Calculated properties

Q: What does PBE+U give for Pb2MnNbO6 (#1)?
A: The maximum atomic magnetic moment μ_max is 3.34 Bohr magnetons, the saturation magnetic polarisation J_s is 0.00 T and the energy change from FM to the most stable non-FM ordering is -4 meV per magnetic atom.

Task: estimate the r2SCAN+rVV10 result for LiSrCl3 (#176).
Answer: magnetic moment 0.00 Bohr magnetons per atom

Task: estimate the DFT (r2SCAN) result for YBeSi (#194).
Answer: modulus of rigidity 89 GPa and Young's modulus E 205 GPa

Task: estimate the r2SCAN+rVV10 result for FeGaS3 (#36).
Answer: theoretical density 3.53 g/cm3, ΔE vs. competing phases 67 meV/atom and cohesive energy E_c 4.06 eV atom⁻¹

Q: What does DFT (r2SCAN) give for TiAg (#123)?
A: The theoretical density is 7.57 g/cm3, the ΔE vs. competing phases is 126 meV/atom, the cohesive energy E_c is 3.71 eV atom⁻¹ and the density of states at the Fermi level is 0.71 per eV per atom.

Q: What does r2SCAN+rVV10 give for BaGe2S5 (#5)?
A: The V/N is 24.8 Å^3/atom.
In the lab, BaGe2S5 (Fd-3m) shows a volume of 25.84 Å³/atom (diffraction).

Task: estimate the DFT (r2SCAN) result for Mn2NiAs3 (R-3c).
Answer: maximum atomic magnetic moment μ_max 3.53 Bohr magnetons, saturation magnetic polarisation J_s 0.83 T, spin polarization ratio at the Fermi energy (absolute value) 0.0 % and energy change from FM to the most stable non-FM ordering 10 meV per magnetic atom

Task: estimate the DFT (r2SCAN) result for CuCoSeCl (I212121).
Answer: theoretical density 4.75 g/cm3, ΔE vs. competing phases 126 meV/atom and cohesive energy E_c 3.53 eV atom⁻¹